DFT results

orthorhombic ordered PbS0.5Se0.5 (space group Pmmm) by AM05 => computed widest gap near the Fermi level 0.338 eV, computed gap between filled and empty levels 0.338 eV [measured: PbS0.5Se0.5 (alloy, Fm-3m): band gap 0.33 eV (300 K)]